With HSE06, we obtain for Ta2TiC2 in #71 a calculated E_g of 0.00 eV.
Calculations on CdZr4SiC2 in #187 with SevenNet-0 (machine-learned potential) (remark: without LO-TO splitting) yield a highest phonon wavenumber at q = 0 (without LO–TO splitting) of 482 1/cm.
Calculations on CrYF6 in #148 (ε_biax = -1.5% in the (0001) plane) with PET-OMat-S (machine-learned potential) yield a lowest zone-center optical phonon frequency (negative if imaginary) of 35.02 1/cm.
With MS0, we obtain for AuPt2 in #164 a DOS within ~0.2 eV of E_F of 1.095 states/eV per atom and a mean Fermi velocity ⟨v_F⟩ of 4.482 10⁵ m/s.
Calculations on TaRhCoCu in F-43m with PET-OMat-S (machine-learned potential) (remark: without LO-TO splitting) yield a highest phonon wavenumber at q = 0 (without LO–TO splitting) of 217 1/cm.
Calculations on ReTiV2S8 in #25 with HSE06+D3(BJ) yield a DOS within ~0.4 eV of E_F of 0.088 states/eV per atom, a DOS spin polarization near E_F of 42.67 % and a maximum spin magnetic moment on a single atom of 0.930 Bohr magnetons.
Calculations on GaIn2YN4 in #111 (lattice fixed to that of YScIn2N4) with RS-DDH yield a calculated lowest direct bandgap of 1.699 eV.
With SOGGA, we obtain for copper aluminate spinel an E_form of -2.28 eV per atom. In the lab, it shows a formation enthalpy of -1823 kJ/mol (298 K).
With DD-PBE0, we obtain for Ta2SrBa3O9 in #164 a calculated E_g of 5.62 eV.
With PBEsol, we obtain for TiCuIn in P63/mmc a B_0 of 121 GPa.
Calculations on GaPSSe3 in #1 ((001)-plane biaxial strain: +1.5%, cell clamped out of plane) with AM05 yield a calculated E_g of 1.73 eV.
With MS-PBEl, we obtain for ZrTiO4 (zirconium titanate) in #5 (ε_biax = -1.5% in the (001) plane) (remark: doubtful) a calculated E_g of 2.69 eV. Experiment gives unstrained ZrTiO4 (alloy, Pbcn) a band gap of 3.65 eV (diffuse reflectance at room temperature).
Calculations on Al3Sc2Ge in #166 with HSE06 yield a stiffness matrix element C33 of 182.7 GPa, a stiffness matrix element C44 of 79.17 GPa, a Voigt-Reuss-Hill Poisson ratio ν_VRH of 0.195, a longitudinal wave velocity of the polycrystalline aggregate of 7.100 km/s, a v_t (polycrystal) of 4.372 km/s and an elastic-constant Debye temperature T_D of 551.3 K.
With PET-OMat-S (machine-learned potential), we obtain for MoTiSi in #189 a Hill-averaged shear modulus G_H of 83.38 GPa, a polycrystalline Young's modulus (Hill) of 217.4 GPa, a stiffness matrix element C11 of 312.3 GPa, a stiffness matrix element C12 of 143.7 GPa, a stiffness matrix element C13 of 130.0 GPa and a stiffness matrix element C33 of 243.8 GPa.
Calculations on Mo3S2Se2Te2 in P3m1 with HSE06 yield a DOS within ~0.2 eV of E_F of 0.259 states/eV per atom.
With r²SCAN, we obtain for Sr2Ta2O7 in Cmcm a V/N of 14.0 Å3/atom. Experimentally, Sr2Ta2O7 (Cmc21) has a volume of 13.84 Å³/atom (diffraction).